First-principles data

TASK predicts that Br6PbPd (space group R-3m) (remark: doubtful) has an effective mass of electrons of 0.27 m_e.
LDA predicts that CTiV (space group P-3m1) (4 + 4 superlattice) has a D(E) averaged from about 0.4 eV below to about 0.4 eV above EF of 0.812 states/eV per atom.
HSE06+D3 predicts that F5V (space group P4/n) (at 3 GPa) has a lattice parameter a of 5.844 Å, a unit-cell edge length c of 4.320 Å, a theoretical density of 3.285 g cm⁻³, an average distance from each atom to its closest neighbor of 1.714 Å, a shortest F–neighbor distance in the first coordination shell of 1.691 Å and a longest center-to-vertex distance in the F coordination polyhedron of 1.725 Å.
rSCAN gives CKNO (space group R3m) a computed smallest valence-to-conduction band gap at the same k-point of 5.073 eV.
MS2 gives Hf3ScTa2 (space group P-62m) (remark: doubtful: it includes the strain energy of another functional's geometry) an E_form of 0.2 eV per atom.
When unstrained Li3N (P6/mmm) is measured, the band gap is 2.2 eV (300 K). GGA-PBEsol predicts that Li3N (space group Pm-3m) (-1% uniaxial strain along [001]) has a computed energy gap of 0.8 eV.
RPA@r2SCAN gives HfIrMnTi (space group P4mm) an E_form of -0.6 eV per atom.
LDA predicts that ordered Mg0.25Cd0.75S (space group Pmm2) has a V/N of 24 Å³/atom.
r²SCAN predicts that BeCd3SeTe3 (space group Pmm2) has a V/N of 30 Å³/atom.
r²SCAN predicts that W3Cu2Al3 (space group P3m1) has a theoretical density of 10.15 g cm⁻³, an average distance from each atom to its closest neighbor of 2.525 Å, a lattice parameter a of 4.298 Å, a unit-cell edge length c of 7.767 Å and an average W-site bond length (first coordination sphere) of 2.831 Å.
LDA predicts that MoNbW8 (space group P-1) (remark: doubtful) has a D(E) averaged from about 0.2 eV below to about 0.2 eV above EF of 0.474 states/eV per atom.
GGA-PBEsol predicts that YZrIr2Ga (space group F222) has a computed energy gap of 0.0 eV.
GGA-PBEsol predicts that P2Ru3Ti2 (space group R3m) (remark: doubtful) has a static εr of 57.
SCAN gives Al2GeTe (space group I-42d) (remark: doubtful) an effective mass of electrons of 0.33 m_e.
PET-OMAD-S (machine-learned potential) predicts that CInMoTi (space group P-6m2) has a V/N of 14 Å³/atom.
HSE gives AgInY4 (space group P4/mmm) (remark: doubtful: it includes the strain energy of another functional's geometry) an E_form of -0.3 eV per atom.
LDA gives ordered BaTe0.25Se0.75 (space group R-3m) an E_form of -2.0 eV per atom.
r²SCAN predicts that GeInLa2 (space group Fm-3m) has a V/N of 29 Å³/atom.
optPBE-vdW predicts that Sn3Ge2SiN8 (space group R3m) has an effective mass of electrons of 0.16 m_e.
r²SCAN predicts that SbAsP6 (space group R3) has an E_form of 0.1 eV per atom.
r²SCAN predicts that GeSi4Sn (space group I-4m2) (-2.25% biaxial strain in the (001) plane) has an elastic strain energy of 11.39 meV/atom and a direction-averaged in-plane stress σip (positive for tension) of -3.640 GPa.
As measured, BaBiFMg (P4/nmm) has a band gap of 0.9 eV (LaOAgS-type (1111) tetragonal, powder, diffuse reflectance). PBEsol0 gives BaBiFMg (space group P4/nmm) a computed smallest valence-to-conduction band gap at the same k-point of 2.208 eV.
r²SCAN gives Co3IrSc2 (space group R-3m) an E_form of -0.4 eV per atom.
rSCAN predicts that SnGe6Si (space group P3m1) (remark: doubtful: it includes the strain energy of another functional's geometry) has an E_form of 0.1 eV per atom.